{"formula": "InAlPSb(112̄0) surface", "sg": "P3m1", "case": "film 10.6 angstroms in thickness", "xc": "HISS", "computed minimum vertical band gap [eV]": 1.818}
{"formula": "La₂GeI₂", "sg": "R3̄m", "xc": "HISS", "computed minimum vertical band gap [eV]": 0.932, "hole effective mass mh* harmonically averaged over directions [m₀]": 0.719}
{"formula": "ordered In₀.₅Al₀.₅Se(100) surface", "sg": "P1̄", "case": "film 14.8 angstroms in thickness", "xc": "HISS", "computed minimum vertical band gap [eV]": 1.951}
{"formula": "BaGeOsO₆(112̄0) surface", "sg": "P312", "case": "film 10.3 angstroms in thickness", "xc": "vdW-DF3-opt1", "computed minimum vertical band gap [eV]": 0.535}
{"formula": "ordered Mg₀.₅Zn₀.₅O(100) surface", "sg": "P4̄m2", "case": "film 14.6 angstroms in thickness", "lab value": "Mg0.5Zn0.5O (alloy, P63mc): band gap 4.5 eV (film)", "xc": "HISS", "computed minimum vertical band gap [eV]": 4.374}
{"formula": "KSnH(010) surface", "sg": "P2₁/m", "case": "film 9.2 angstroms in thickness", "xc": "sX-LDA", "computed minimum vertical band gap [eV]": 0.480}
{"formula": "Tl3SeF", "sg": "P21/m", "case": "(010) surface, 8.5 Å film", "xc": "HSE06", "computed minimum vertical band gap [eV]": 2.334}
{"formula": "In₃Al₂N₃P₂(010) surface", "sg": "Cm", "case": "film 7.2 angstroms in thickness", "xc": "HSE06", "computed minimum vertical band gap [eV]": 2.056}
{"formula": "Cd3ZnS3Te", "sg": "Cm", "case": "(010) surface, 6.2 Å film", "xc": "r2SCAN", "computed minimum vertical band gap [eV]": 2.365}
{"formula": "alpha-RuP4", "sg": "P21/c", "case": "(010) surface, 11.6 Å film", "lab value": "bulk RuP4 (r, CdP4 type, P21/c): band gap 0.38 eV (powder, 300 to 500 K, thermal gap, twice the resistivity activation energy, resistivity vs temperature)", "xc": "HSEsol", "computed minimum vertical band gap [eV]": 1.053}
{"formula": "BiIn2GaS6", "sg": "P21/m", "case": "(010) surface, 7.6 Å film", "xc": "HISS+SOC", "computed minimum vertical band gap [eV]": 2.974}
{"formula": "Po2Bi2S", "sg": "R-3m", "case": "sheet, 1 layer", "xc": "HSE06+D3", "computed minimum vertical band gap [eV]": 1.279, "hole effective mass mh* harmonically averaged over directions [m₀]": 0.289}
{"formula": "GaBN₂(112̄0) surface", "sg": "P3m1", "case": "film 5.7 angstroms in thickness", "xc": "mTASK", "computed minimum vertical band gap [eV]": 3.247}
{"formula": "MgBeSe₂(010) surface", "sg": "Cm", "case": "film 7.7 angstroms in thickness", "xc": "HSE06", "computed minimum vertical band gap [eV]": 4.012}
{"formula": "InAl₃P₂Sb₂(112̄0) surface", "sg": "P3m1", "case": "film 8.3 angstroms in thickness", "xc": "HISS+SOC", "computed minimum vertical band gap [eV]": 2.042}
{"formula": "ScAgSe2", "sg": "P212121", "xc": "HSE06", "computed minimum vertical band gap [eV]": 1.728}